ZrSnS4 (space group Imma), (110) surface, 7.7 Å film by optB88-vdW → electron affinity 5.52 eV
SnGeTe2 (space group Cm), (010) surface, 4.3 Å film by DFT (LDA) → electron affinity 3.95 eV
ordered In0.2Al0.8P0.6As0.4 (space group Cm), (010) surface plane, t_film = 8.0 Å by DFT-r2SCAN → electron affinity 4.12 eV
ordered Ga0.4Al0.6As (space group R3m), (11-20) surface plane, t_film = 8.1 Å by DFT (LDA) → electron affinity 4.17 eV
AlB2P3 (space group Cmc21), (110) surface, 15.5 Å film by DFT-PBE → electron affinity 4.09 eV
wurtzite GaN (space group P63mc), (10-10) surface, 5.5 Å film by HSE06@PBE → electron affinity 3.50 eV [measured: electron affinity = 4.06 eV ((10-10) face, scanning tunnelling spectroscopy in vacuum)]
boron nitride (BN), two-dimensional structure by TPSS → electron affinity 0.98 eV
gallium monoarsenide (GaAs), (110) surface plane, t_film = 10.0 Å by DFT (LDA) → electron affinity 4.42 eV [measured: electron affinity = 4.07 eV (single crystal, (110) face, photoelectric threshold minus gap)]